Calculated properties

[PET-OMAD-S (machine-learned potential)] orthorhombic PtSi (Pnma): volume = 14.9 Å³ per atom; vs experiment: volume 14.79 Å³/atom (diffraction)
[PBEsol] (11-20)-oriented hexagonal Cr2SbTe surface (P-6m2), 8.0 Å film: mean distance to the nearest neighbour = 2.666 Å, distance between the film's outermost nuclei = 6.417 Å, shortest distance between two atoms = 2.633 Å
[PBE] orthorhombic GeSi2 (Imm2), neutral Si vacancy (V_Si) (next to 2 Ge and 2 Si), 30-atom cell, Ge-rich: formation energy = 3.20 eV
[PBE] (10-10)-oriented rhombohedral MgAg surface (R-3m), 3.5 Å film: work function = 3.81 eV
[r2SCAN] (010)-oriented orthorhombic CdSb surface (Pbca), 8.3 Å film: mean distance to the nearest neighbour = 2.800 Å, distance between the film's outermost nuclei = 6.010 Å, shortest distance between two atoms = 2.774 Å
[MACE-MPA-0 (machine-learned potential)] HfTiGeSi3 (C2), (100) surface, 8.7 Å film: surface energy = 1.60 J/m²
[PBE] (001)-oriented monoclinic ZrS2 surface (P21/c), 12.4 Å film (remark: doubtful: it includes the strain energy of another functional's geometry): surface energy = 0.82 J/m²
[PBEsol] tetragonal V13Ni3 (P4/mmm), neutral Ni vacancy (Vac_Ni) (site 2 of 3), 32-atom cell: mean outward shift of the defect site's first shell of neighbours = -0.125 Å, largest shift of a host atom = 0.125 Å
[PBE] orthorhombic ordered Ta0.5Nb0.5Sb (Imm2) (remark: doubtful: it includes the strain energy of another functional's geometry): formation energy = -0.05 eV per atom
[PBE+D3(BJ)] Zr2Sn2S3Se5 (P1), As substituting for Se (site 4 of 5), 1 in 10: computed gap between filled and empty levels = 0.000 eV
[LDA] rhombohedral PtTe (R-3m), Te-site Br (Br_Te), 1 in 14 (remark: doubtful: it includes the strain energy of another functional's geometry): substitution energy = -0.16 eV
[WC] BaH2 (Pnma), (100) surface, 16.6 Å film: ionization energy = 4.72 eV
[PET-MAD-S 1.6 (machine-learned potential)] In2BSb3 (Imm2), (100) surface, 6.3 Å film: surface energy = 0.49 J/m²
[PBEsol] (100)-oriented orthorhombic VS surface (Pnma), 11.7 Å film: work function = 4.87 eV
[PBE+D3(BJ)] hexagonal TaMoS4 (P-6m2), S-site As (As_S) (next to 3 Ta), under -1.2% of biaxial strain in the (0001) plane, 25% As: lattice constant a = 3.188 Å, lattice constant c = 12.62 Å, mean distance from the doped site to its 3 nearest neighbours = 2.787 Å, change in volume per atom = 4.893 %
[r2SCAN] monoclinic In2Al8P5As5 (Cm): volume = 22.6 Å³ per atom
[PBE] monoclinic KLaTi2O6 (Cm), Ti-site In (In_Ti) (site 2 of 2), 1 in 6: substitution energy = 6.70 eV
[PBEsol] cubic Li3TlTe3 (Pm-3m): shear modulus (Hill average) = 10.44 GPa, Young's modulus (Hill average) = 28.12 GPa, elastic constant C11 = 64.00 GPa, elastic constant C12 = 13.69 GPa, elastic constant C44 = 5.25 GPa
[MACE-MPA-0 (machine-learned potential)] (010)-oriented orthorhombic Ti2NbN3 surface (Immm), 4.3 Å film: surface energy = 1.42 J/m²
[PBE] cubic CsKTeCl6 (F-43m): computed band gap = 2.66 eV
[PBE] triclinic Mn4Al11 (P-1): largest spin moment on one atom = 0.770 μB
[LDA] orthorhombic BiAuO3 (Ama2): hole mass (harmonic mean over directions) = 0.921 m_e
[PBE] cubic NaSbSe2 (Fd-3m): formation energy = -0.63 eV per atom
[r2SCAN] In3Ga2AlP6 (P3m1), Si substituting for Ga (site 1 of 2), 1 in 6: lattice constant a = 4.017 Å, lattice constant c = 19.67 Å, mean distance from the doped site to its 4 nearest neighbours = 2.315 Å, change in volume per atom = -0.235 %